crystal	space group	case	functional	remark	result	measured
Bi3InS3Se3	#160	(001)-plane biaxial strain: +2%, cell clamped out of plane	DFT (LDA)	-	average electron effective mass 0.18 m₀	-
KAg2TaS4	#121	-	DFT-PBE	doubtful	ε(0) 12.0	-
In3GaAl2N6	#156	-	DFT-r2SCAN	-	average electron effective mass 0.14 m₀	-
Al5PAs2Sb2	R3m	-	DFT-r2SCAN	doubtful: two programs disagree under PBEsol	length of lattice vector c 50.70 angstrom	-
Pb2TiSnO6	#123	-	PBEsol+U	-	mean atomic volume 12.8 Å3/atom	-
CaSrSn2O6	#225	-	rigid-ion Morse (force field)	-	lowest q = 0 optical phonon frequency ν_opt (minus sign if imaginary) -165.3 cm-1	-
Ga7CCl12	#148	-	DFT-PBE	-	mean atomic volume 22.5 Å3/atom	-
Hf2ZrCN2	#5	-	SevenNet-0 (machine-learned potential)	-	formation energy -1.55 eV per atom	-
tetragonal CaTiO3	I4/mcm	-	DFT-r2SCAN	doubtful	average electron effective mass 0.88 m₀	-
CdMg3S2Se2	#35	biaxial ε∥ = -0.75%, (001) plane	DFT-PBE	-	calculated smallest valence-to-conduction band gap at the same k-point 2.212 eV	-
BaPbZr2O6	#25	-	DFT-PBE	-	average electron effective mass 0.62 m₀	-
VMoC	#156	biaxial ε∥ = +0.5%, (11-20) plane	rev-vdW-DF2	-	mean atomic volume 11.8 Å3/atom	-
FeAl	#221	uniaxial strain ε = +2% along [001]	DFT-PBEsol	-	electronic DOS in a window of about ±0.2 eV centered on the Fermi energy 1.085 states/eV per atom; Fermi-surface average of vF 3.132 10⁵ m/s; spin polarization near EF -73.33 %; maximum atom-resolved spin moment 0.737 μ_B; E_strain 2.680 meV atom⁻¹; axial stress under uniaxial loading (tensile positive) 3.548 GPa	unstrained FeAl (Pm-3m): ordered moment 0 μB (for Fe)
GaAl3N4	#156	uniaxial strain ε = +0.8% along [0001]	DFT (LDA)	-	lowest q = 0 optical phonon frequency ν_opt (minus sign if imaginary) 130.9 cm-1	-
MoSiC2	#186	P3m1-type order, 50% pairs of dissimilar atoms	DFT-PBEsol	doubtful: it includes the strain energy of another functional's geometry	configurational energy relative to the ordered P3m1 structure containing 25% unlike pairs 124.0 meV atom⁻¹	-
CuCrS2	#160	-	MACE-MPA-0 (machine-learned potential)	-	mean atomic volume 16.7 Å3/atom	volume 16.35 Å³/atom (300 K, diffraction)
Ta2SiGe	Pmmm	-	DFT-r2SCAN	-	density ρ 11.88 g cm⁻³; nearest-neighbor distance averaged over all atoms 2.608 angstrom; unit-cell edge length a 3.566 angstrom; lattice constant b 3.806 angstrom; length of lattice vector c 4.765 angstrom; mean distance d_avg of the 12 nearest atoms from the Ta site 2.878 angstrom	-
WP2	#12	uniaxial strain ε = +2% along [001]	DFT-PBEsol	-	electronic DOS in a window of about ±0.2 eV centered on the Fermi energy 0.245 states/eV per atom; E_strain 5.425 meV atom⁻¹; axial stress under uniaxial loading (tensile positive) 6.088 GPa	-
fluorite-type PtAl2	-	-	DFT-PBE	-	bulk elastic modulus 122 GPa	-
BN	-	sheet, -1.5% biaxial strain in its plane	DFT-PBE	-	conduction band minimum below the vacuum level 1.14 eV	-
CoMgTi4O8	F-43m	-	PET-OMat-S (machine-learned potential)	-	bulk elastic modulus 145 GPa	-
MgHg2N2	#164	-	PET-OMat-S (machine-learned potential)	-	formation energy 0.60 eV per atom	-
Mg2SnO3	P-3m1	-	DFT (LDA)	-	hole eff. mass (directional harmonic avg.) 1.066 m₀	-
MgFeAu	#38	under 5 GPa pressure	DFT-PBEsol	-	calculated energy band gap 0.00 eV	-